Calculated properties

Zn3Al2Se6 [R3] was studied in v2-sregTM, where its calculated band gap equals 2.18 eV.
Within HSE, Ga3AlNSbAs2 [Pm] is found to have a calculated band gap of 0.00 eV.
Within GGA-PBEsol, davemaoite (CaSiO$_3$) [Pm-3m] (-1% uniaxial strain along [001]) is found to have a volume of 9.1 Å³ per atom. In the lab, unstrained CaSiO3 (P-1) shows a volume of 12.18 Å³/atom (diffraction).
AlB$_2$PAs$_2$ [Imm2] (+2% uniaxial strain along [010]) was studied in PET-OMat-S (machine-learned potential), where its energy relative to the unstrained cell equals 3.937 meV/atom and its uniaxial stress, positive in tension equals 3.923 GPa.
Within PET-OMAD-S (machine-learned potential), WPt2 [Immm] (-1.5% uniaxial strain along [100]) is found to have a lowest optical phonon at the zone centre (negative if imaginary) of 108.2 cm⁻¹.
Within GGA-PBEsol, HfTiO [P3m1] (on the lattice of HfZrO) (remark: without LO-TO splitting) is found to have a highest zone-center phonon frequency of 350 cm⁻¹.
Ba$_2$PbGe [C2] was studied in PET-OMat-S (machine-learned potential), where its volume equals 38.7 Å³ per atom.
Within GGA-PBEsol, Hf$_2$Ta$_3$VC$_6$ [P3m1] is found to have a bulk modulus of 304 GPa.
MgHgO2 [R-3m] was studied in HSE, where its calculated band gap equals 3.25 eV.
Ta2WMoP4 (tantalum tungsten molybdenum phosphide) [Amm2, #38] was studied in r²SCAN, where its electron-phonon coupling constant λ equals 0.227 and its electrons' mean free path at 300 K equals 10.45 nm.
AuGaSeS [C2] was studied in r2SCAN+D3(BJ), where its mean electron effective mass equals 0.65 electron masses.
Ba$_2$BeN$_2$ [I4/mmm] (+1.5% uniaxial strain along [100]) was studied in GW (G0W0 from PBE), where its calculated smallest direct gap equals 1.672 eV.
Within r²SCAN, LaRh$_2$Zn$_2$B [P4/mmm] is found to have a volume of 16.4 Å³ per atom.
HfNb$_2$N [P4/nmm] was studied in GGA-PBEsol, where its lowest optical phonon at the zone centre (negative if imaginary) equals 71.15 cm⁻¹.
FrCs3Cl4 [Cmmm] was studied in HSEsol, where its elastic Debye temperature equals 126.9 K.
Within RS-DDH+SOC, NaZnSb [P6$_3$/mmc] is found to have a calculated smallest direct gap of 1.123 eV.
Within MACE-MPA-0 (machine-learned potential), Cs2SrZnBr6 [Fm-3m] is found to have a longitudinal speed of sound in a polycrystal of 2.879 km/s, a transverse speed of sound in a polycrystal of 1.494 km/s and an elastic Debye temperature of 149.4 K.
Within MS1, FrYTe$_2$ [P6$_3$/mmc] is found to have a hole mass (harmonic mean over directions) of 0.477 m_e.
YBaCuFeO$_5$ [P4mm] (+1% uniaxial strain along [001]) was studied in PET-OMat-S (machine-learned potential) (remark: not the ground state), where its lowest optical phonon at the zone centre (negative if imaginary) equals 83.82 cm⁻¹.
Mn2CoAl [P4mm] was studied in PBEsol+SOC, where its density of states within about 0.2 eV of the Fermi level equals 0.918 states/eV per atom, its largest spin moment on one atom equals 2.844 μB and its largest orbital moment on one atom, in size equals 0.042 μB.
Li$_2$TiCl$_6$ [R-3] was studied in SG4 (remark: doubtful), where its mean electron effective mass equals 3.33 electron masses.
Within MS1, V$_3$Mo$_3$Al$_2$C$_4$ [P3m1] is found to have a density of states within about 0.4 eV of the Fermi level of 0.603 states/eV per atom.
NaInGeO4 [I-4] was studied in HSE, where its calculated band gap equals 4.16 eV.
BeZn$_3$Te$_4$ [R3m] (+2.25% shear strain between [1-100] and [0001]) was studied in HISS+SOC, where its calculated band gap equals 2.64 eV.
LuSc$_3$GaN$_5$ [R3m] was studied in PET-OMat-S (machine-learned potential), where its bulk modulus equals 188 GPa.
Tl$_2$CaGeS$_4$ [I-42m] was studied in GGA-PBEsol (remark: doubtful), where its static dielectric constant equals 25.5.
Ba$_2$CaSi$_6$ [R-3] was studied in r²SCAN, where its calculated band gap equals 0.00 eV.
MgTa$_2$Zr [P4mm] was studied in HSE, where its calculated band gap equals 0.00 eV.
Within LAK, Cs$_2$AgPbF$_6$ [Fm-3m] is found to have a density of states within about 0.2 eV of the Fermi level of 0.156 states/eV per atom.
Within GGA-PBEsol, NbSiSb [P4/nmm] is found to have a volume of 17.9 Å³ per atom.
Within r²SCAN, Al2AsSb [Pmn21] (at 1.5 GPa) (remark: without LO-TO splitting) is found to have a highest zone-center phonon frequency of 368 cm⁻¹.
LuWO4 [Cmmm] was studied in GGA-PBEsol, where its volume equals 12.4 Å³ per atom.